Computed values

With HSE06 hybrid DFT, we obtain for AgSbO3 [Fd-3m] a lattice parameter along the a axis of 10.295 Å. Measurements on AgSbO3 (Fd-3m) find a = 10.27 Å (powder X-ray diffraction).

Calculations on weissbergite (TlSbS$_{2}$) [P$\bar{1}$] with r2SCANh yield a heat of formation of -0.42 eV/atom.

With r2SCAN meta-GGA, we obtain for tetragonal Pb$_{2}$MnO$_{4}$ [P$\bar{4}$2$_{1}$c] a mean atomic volume of 15.2 Å3/atom. Experiment gives it a volume of 14.98 Å³/atom (diffraction).

With LC-ωPBE, we obtain for alpha-MnS [Fm$\bar{3}$m] (r²SCAN-relaxed geometry) a calculated band gap E$_{g}$ of 7.74 eV.

With HSEsol, we obtain for monoclinic ZnWO$_{4}$ a highest zone-centre mode frequency (LO/TO splitting included) of 940 cm^-1.

Calculations on ZB GaAs with PBE0 yield an isotropic shear modulus of 48.2 GPa, a polycrystalline elastic modulus E of 119 GPa, an isotropic transverse contraction ratio of 0.231, a C11 of 119 GPa, a C12 of 51.0 GPa and a C13 of 51.0 GPa. As measured, GaAs (F-43m) has a shear modulus of 46.6 GPa, a Young's modulus of 116 GPa, a Poisson's ratio of 0.23, a C11 of 118 GPa (293 K) and a C12 of 53.8 GPa (zincblende, 300 K, recommended value).

Calculations on rutile NiF$_{2}$ with vdW-DF-cx yield a compressional wave velocity v$_{p}$ of 5.91 km/s, a transverse acoustic velocity of 2.78 km/s and a θ$_{D}$ of 406 K. In the lab, it shows a longitudinal speed of sound of 6.147 km/s (rutile, 300 K, isotropic Hill average from single-crystal elastic constants, ultrasonic pulse), a transverse speed of sound of 3.088 km/s (rutile, 300 K, isotropic Hill average from single-crystal elastic constants, ultrasonic pulse) and a Debye temperature of 459 K (single crystal, from elastic constants).

With RPBE, we obtain for Ba [Im-3m] a C33 of 10.6 GPa, a C44 of 9.4 GPa and a C66 of 9.4 GPa. Measurements on it find a C44 of 10 GPa (bcc).

With revTPSS, we obtain for wurtzite AgI a lattice parameter along the a axis of 4.649 Å and a cell length c of 7.541 Å. Measurements on it find a = 4.58, c = 7.49 Å (wurtzite, 93 K).

Calculations on V2AlC MAX phase [P63/mmc] with r2SCAN+rVV10 yield a compression modulus of 189 GPa. In the lab, it shows a bulk modulus of 201 GPa (MAX phase).

Calculations on Heusler Ni$_{2}$NbGa with optB86b-vdW yield a heat of formation of -0.35 eV/atom.

With PBE+U, we obtain for orthorhombic EuBiW$_{2}$O$_{9}$ [Pnma] a heat of formation of -2.34 eV/atom.

With DFT (PBE), we obtain for orthorhombic K$_{2}$Hg$_{3}$Sn$_{2}$S$_{8}$ [Aea2] a mean atomic volume of 30.0 Å3/atom. Measurements on it find a volume of 27.20 Å³/atom (293 K, diffraction).

Calculations on orthorhombic Ba$_{2}$YInTe$_{5}$ [Cmc2$_{1}$] with r2SCAN0 yield a calculated minimum direct energy gap of 2.35 eV. Measurements on Ba2YInTe5 (Cmc21) find a band gap of 1.36 eV (powder, diffuse reflectance).

With DFT (PBE), we obtain for tetragonal RuO$_{2}$ [P4$_{2}$/mnm] a lattice parameter along the a axis of 4.524 Å and a cell length c of 3.120 Å. In experiments on it, a = 4.5, c = 3.107 Å.

Calculations on cementite (Fe$_{3}$C) [Pnma] with PBE0 yield a net magnetic moment μ of 2.05 μ_B/atom. Experiment gives it a saturation moment per atom of 1.2 μB (cementite, 291 K, average per Fe atom at 18 C).

Calculations on H-form P$_{4}$O$_{10}$ with vdW-DF3-opt2 yield a lattice parameter along the a axis of 10.009 Å and a cell length c of 13.490 Å. Experiment gives it a = 10.29, c = 13.35 Å.

With vdW-DF2, we obtain for Heusler Ni2TiGa [Fm-3m] a spin moment per Ni atom of 0.00 μB and a spin moment per Ti atom of 0.00 μB.

With BEEF-vdW, we obtain for AlB2-type ZrB2 [P6/mmm] a C33 of 431 GPa, a C44 of 255 GPa and a C66 of 254 GPa. Experiment gives ZrB2 (P6/mmm) a C33 of 436 GPa (hexagonal), a C44 of 247.5 GPa (single crystal, 300 K) and a C66 of 255.4 GPa (single crystal, 300 K, rectangular parallelepiped resonance).

Calculations on fluorite-type PbF$_{2}$ with AM05 yield a mean atomic volume of 17.4 Å3/atom. In the lab, it shows a volume of 17.46 Å³/atom (diffraction).

With DFT (PBE), we obtain for ZrSnS3 [Pnma] a highest zone-centre mode frequency (LO/TO splitting included) of 321 cm^-1.

With rev-vdW-DF2, we obtain for triclinic NaYbP$_{2}$S$_{6}$ [P$\bar{1}$] a spin moment per Yb atom of 0.52 μB.

Calculations on inverse spinel MgFe$_{2}$O$_{4}$ [Imma] with revPBE yield a heat of formation of -1.58 eV/atom. When MgFe2O4 (magnesioferrite, cubic, Fd-3m) is measured, the formation enthalpy is -1430 kJ/mol (298 K).

With B3LYP, we obtain for D022 VNi3 [I4/mmm] a net magnetic moment μ of 0.00 μ_B/atom.

With CAM-B3LYP, we obtain for LaFeO$_{3}$ perovskite [Pnma] (r2SCAN+U relaxed structure) a calculated minimum direct energy gap of 6.73 eV.

Calculations on B20 FeGe [P213] with DFT (PBE) yield a calculated band gap E$_{g}$ of 0.00 eV. Experiment gives it a band gap of 0 eV (a metal, no gap).

Calculations on rhombohedral GaF$_{3}$ (r²SCAN-relaxed geometry) with r2SCAN0 yield a calculated band gap E$_{g}$ of 9.14 eV. In the lab, it shows a band gap of 9.8 eV.

With HSEsol, we obtain for AlB2-type CrB$_{2}$ a compression modulus of 259 GPa. In experiments on it, the bulk modulus is 228 GPa.

With HSEsol, we obtain for calcite-type FeBO3 [R-3c] (remark: without LO-TO splitting) a highest Γ-point phonon frequency of 1261 cm^-1.

Calculations on tetragonal HgIn$_{2}$Se$_{4}$ [I$\bar{4}$] with MS2 yield a calculated band gap E$_{g}$ of 0.87 eV. In experiments on it, the band gap is 1.58 eV (experimental column of Table 2).

With revTPSS, we obtain for skutterudite CeP$_{12}$Ru$_4$ a lattice parameter along the a axis of 8.021 Å. When it is measured, a = 8.038 Å (filled skutterudite).

Calculations on monoclinic KEuPSe$_{4}$ [P2$_{1}$/m] with revPBE+D3 (remark: in its own antiferromagnetic order) yield a net magnetic moment μ of 0.00 μ_B/atom.